r2SCAN+D3(BJ) run on trigonal TiMo₂S₂Se₄ (P3m1) finished: computed bandgap = 0.00 eV
HSE06+D3(BJ) run on orthorhombic AgF₂ (Immm), biaxially strained by +3% in the (010) plane finished: computed bandgap = 0.00 eV [measured: unstrained AgF2 (alpha-AgF2, Pbca): band gap 2.2 eV (ceramic, spectroscopic ellipsometry)]
HSE06 run on tetragonal NaAlSiS₄ (I4̄), keeping the AgAlSiS₄ lattice finished: computed bandgap = 4.95 eV
HSE06+D3 run on C6H6S6 (P21/c), at 4.5 GPa finished: computed bandgap = 3.28 eV
r2SCAN+rVV10 run on monoclinic ScTaCoSi₂ (C2/m), under 8 GPa finished: computed bandgap = 0.00 eV
HSE06 run on monoclinic Sr₂RuFeO₆ (C2/m), +1% uniaxial deformation along [100], cell otherwise fixed finished: computed bandgap = 1.50 eV
HSE06 run on trigonal ordered Sn₀.₅Si₀.₅O₂ (P312), biaxially strained by -1.5% in the (0001) plane (remark: doubtful: the cell's symmetry or starting geometry may have kept it from a lower structure) finished: computed bandgap = 3.72 eV
HSE06 run on trigonal Hf₂MoSiC₄ (P3m1), P3m1 site ordering, fraction of unlike pairs = 30% finished: computed bandgap = 0.00 eV
HSE06+D3(BJ) run on monoclinic C₁₈H₁₂N₂Te₂ (C2) finished: computed bandgap = 3.05 eV
TASK run on tetragonal Ti₅WMn₄ (P4/mmm) finished: computed bandgap = 0.00 eV
PBE0 run on trigonal Ga₃Al₄BN₈ (P3m1) finished: computed bandgap = 4.87 eV
r2SCAN run on AlBN2 (P3m1), +1.5% biaxial strain in the (0001) plane finished: computed bandgap = 5.05 eV
PBEsol run on Ni6SiGe (P4/mmm), +2% uniaxial strain along [100], other dimensions held finished: computed bandgap = 0.00 eV
optB88-vdW run on rhombohedral Cu₄GeTe₅ (R3̄m) finished: computed bandgap = 0.00 eV
LDA run on tetragonal CrO (P4₂/mmc) finished: computed bandgap = 0.00 eV
GLLB-SC run on trigonal Ga₅Al₃Te₃Se₅ (P3m1), under 2 GPa finished: computed bandgap = 0.93 eV
HSE06 run on trigonal Sr₃PbSn₂O₉ (P3̄m1) finished: computed bandgap = 1.99 eV
OFR2 run on cubic TaFe₃ (Fm3̄m) finished: computed bandgap = 0.00 eV
HSE06 run on orthorhombic CdSnZn₂Te₄ (Aem2) finished: computed bandgap = 0.83 eV
rev-vdW-DF2 run on Ni2TeSe3 (C2/m) finished: computed bandgap = 0.00 eV
vdW-DF2 run on triclinic Mo₂O₂ICl₇ (P1), biaxially strained by -1.5% in the (100) plane finished: computed bandgap = 0.53 eV
HSE06+D3(BJ) run on monoclinic SO₃ (P2₁/c), uniaxially strained by -2% along [001] finished: computed bandgap = 7.45 eV
PBEsol+DMFT run on tetragonal NiAg₈ (I4/mmm) finished: computed bandgap = 0.00 eV
GW (G₀W₀@r2SCAN) run on trigonal In₂Ge₂O₅ (P3̄m1) finished: computed bandgap = 0.73 eV
sX-LDA run on Sc4PbTe3 (Pm-3m) finished: computed bandgap = 0.00 eV
HSE06 run on tetragonal Nb₂AlW₁₂ (I4/m), +4.5% shear, axes [110] and [001] finished: computed bandgap = 0.00 eV
PBEsol run on TiB (Pnma) finished: computed bandgap = 0.00 eV [measured: band gap 0 eV (a metal, no gap)]
HSE06+D3(BJ) run on trigonal TiSn₂NbSe₈ (P3m1), biaxially strained by -2% in the (0001) plane finished: computed bandgap = 0.00 eV
HSE06 run on Ir2Rh4Al3Ga3 (Pmmm), +1.6% uniaxial strain along [100] finished: computed bandgap = 0.00 eV
GLLB-SC run on β-PbO (Pbcm), uniaxially strained by +1.6% along [001] finished: computed bandgap = 3.98 eV [measured: unstrained PbO (Pbcm): band gap 2.7 eV (at an unstated temperature)]
GW (G₀W₀@r2SCAN) run on triclinic Li₂HPSe₄ (P1) finished: computed bandgap = 3.30 eV
DD-RSH-CAM run on Ga6Al2Se5S3 (P3m1), +3% biaxial strain in the (0001) plane finished: computed bandgap = 1.93 eV